Ca4PdO5 (space group I4/m)
functional: r2SCAN+rVV10
volume: 13.1 Å³ per atom

MgZnSnIrSbO$_8$ (space group P2$_1$)
functional: r²SCAN
volume: 11.9 Å³ per atom

ThAgAsO (space group R-3m)
functional: r²SCAN
volume: 19.7 Å³ per atom

Pr$_2$CoSi (space group R3m)
functional: r2SCAN+rVV10
volume: 26.4 Å³ per atom

Mn$_3$Pt$_4$Al (space group P4/mmm)
functional: r²SCAN
volume: 14.6 Å³ per atom

La$_3$ZnAlSeS$_6$ (space group P6$_3$)
functional: r2SCAN+rVV10
volume: 23.4 Å³ per atom

Cs2NaYH3F3 (space group R3m)
functional: r²SCAN
volume: 19.0 Å³ per atom

CuCo$_7$As$_{16}$O$_{48}$ (space group C2/m)
functional: r2SCAN+U
volume: 9.9 Å³ per atom

RbLaO$_2$ (space group R-3m)
functional: r²SCAN
volume: 19.8 Å³ per atom
expt.: volume 19.82 Å³/atom (diffraction)

BaNb$_2$Al$_{20}$ (space group Fd-3m)
functional: r²SCAN
volume: 17.7 Å³ per atom

HfNbC$_2$ (space group P4/mmm)
functional: r²SCAN
volume: 11.8 Å³ per atom

KPd2As2 (space group Pnma)
functional: r²SCAN
volume: 21.4 Å³ per atom